Calculated properties

At the rVV10 level, WMo3O12 (tungsten molybdenum oxide) [Pm] shows a V/N of 13 Å3/atom.
At the DFT-PBE level, wurtzite GaP [P63mc] (-0.75% equibiaxial strain in (0001)) shows a V/N of 21 Å3/atom. Experiment gives unstrained GaP (F-43m) a volume of 20.24 Å³/atom (diffraction).
According to PBE+D3(BJ), YVSe4 (yttrium vanadium selenide) [P3m1] (remark: doubtful) has a V/N of 23 Å3/atom.
According to MACE-MPA-0 (machine-learned potential), Ga3AlO6 (gallium aluminum oxide) [R3] (-1.5% equibiaxial strain in (0001)) has a V/N of 9 Å3/atom.
According to DFT-PBE, the Ag-Cu-Ni-Sn compound Ag4CuNiSn2 [Pm] (-1.2% equibiaxial strain in (001)) has a V/N of 17 Å3/atom.
At the DFT-PBEsol level, the Ag-Sn compound AgSn [P-6m2] shows a V/N of 21 Å3/atom.
At the DFT-PBE level, TiVO4 (titanium vanadium oxide) [Cm] shows a V/N of 12 Å3/atom.
According to PET-OMAD-S (machine-learned potential), GeN4Si2 [P21/m] (-2% equibiaxial strain in (001)) has a V/N of 11 Å3/atom.
At the DFT (r2SCAN) level, CsCl-type LaMg (+1% equibiaxial strain in (110)) shows a V/N of 32 Å3/atom. Experimentally, unstrained LaMg (Pm-3m) has a volume of 31.17 Å³/atom (diffraction).
At the DFT-PBE level, GeO6Si2 [C222] (-1.6% equibiaxial strain in (001)) shows a V/N of 15 Å3/atom.
According to PET-OMat-S (machine-learned potential), GeIrPtSi [Pmn21] has a V/N of 16 Å3/atom.
At the DFT-PBEsol level, Hf4TiN5 [I4/mmm] shows a V/N of 11 Å3/atom.
According to DFT-PBE, CoAsP [P21] (-2.4% biaxial strain in the (001) plane) has a V/N of 14 Å3/atom.
According to DFT-PBE, TiSiC2 [P63mc] has a V/N of 12 Å3/atom.
At the DFT-PBEsol level, Ge3SiO8 [C2/m] shows a V/N of 9 Å3/atom.
At the DFT-PBEsol level, the Sc-Ta-Pd compound ScTaPd6 [P4/mmm] shows a V/N of 15 Å3/atom.
According to DFT-PBEsol, Ge3Si3N8 [P-6] (-1% uniaxial strain along [11-20]) has a V/N of 11 Å3/atom.
According to PET-OMAD-S+D3(BJ) (machine-learned potential), MgS2SeZn2 [P3m1] (+3% equibiaxial strain in (0001)) has a V/N of 21 Å3/atom.
At the rigid-ion Morse (force field) level, Sr2ZrSnO6 (strontium zirconium tin oxide) [P4/mmm] shows a V/N of 14 Å3/atom.
According to DFT-PBEsol, CaTl2Si2 [P4mm] (+0.5% biaxial strain in the (110) plane) has a V/N of 29 Å3/atom.
According to PBE+D3(BJ), WMo3S8 (tungsten molybdenum sulfide) [Imm2] (-1.2% equibiaxial strain in (010)) has a V/N of 17 Å3/atom.
At the DFT-PBE level, β-AlCo shows a V/N of 12 Å3/atom.
At the GFN1-xTB (tight binding) level, RuO2 (ruthenium oxide) [P42/mnm] (+1% [001] uniaxial strain) shows a V/N of 11 Å3/atom. Measurements on unstrained RuO2 (P42/mnm) find a volume of 10.45 Å³/atom (diffraction).
At the DFT-PBE level, GeIr4Si3 [Pm] shows a V/N of 15 Å3/atom.